Simulation summary

compound & symmetry & system & theory & result & experiment \\
\hline
FePd2 & I4/mmm & neutral Fe vacancy, Fe-rich & DFT-r2SCAN & E$_{form}$ 1.28 eV & - \\
MnFeCo$_{2}$Ni$_{2}$GaGe & P$\bar{4}$m2, tetragonal & - & DFT-r2SCAN & incompressibility 174 GPa & - \\
Cs$_{2}$TlUCl$_{6}$ & P2$_{1}$/c, monoclinic & - & r2SCAN+rVV10 & heat of formation -2.12 eV atom⁻¹ & - \\
strontium bromide & Pa$\bar{3}$, cubic & (111) face & r2SCAN+rVV10 & ionization potential 7.30 eV & - \\
aluminum antimonide & Pbam, orthorhombic & - & r2SCAN+rVV10 & heat of formation -0.19 eV atom⁻¹ & AlSb (F-43m): formation enthalpy = -50.4 kJ/mol, or -0.261 eV per atom \\
Sc$_{2}$HfN$_{3}$ & P$\bar{3}$m1, trigonal & - & r2SCAN+rVV10 & atomic volume 11.4 Å³ per atom & - \\
LiMnPd$_{2}$ & Fm$\bar{3}$m, cubic & (110) face & DFT-r2SCAN & surface energy 1.32 J m⁻² & - \\
NaCd$_{2}$GaTe$_{4}$ & Pmn2$_{1}$, orthorhombic & - & the study of doping limits (r2SCAN, against HSE06's band edges) & lowest Fermi level attainable by p-type doping, referenced to the VBM 0.71 eV; n-type doping limit below the conduction band minimum 0.38 eV & - \\